First-principles data

crystal & space group & system & experimental value & functional & mean atomic volume [Å³/atom] \\
\hline
RbSrCO3F & P-6m2 & -1% biaxial strain in the (10-10) plane & unstrained RbSrCO3F (P-6m2): volume = 16.65 Å³/atom (293 K, diffraction) & MS0 & 16.7 \\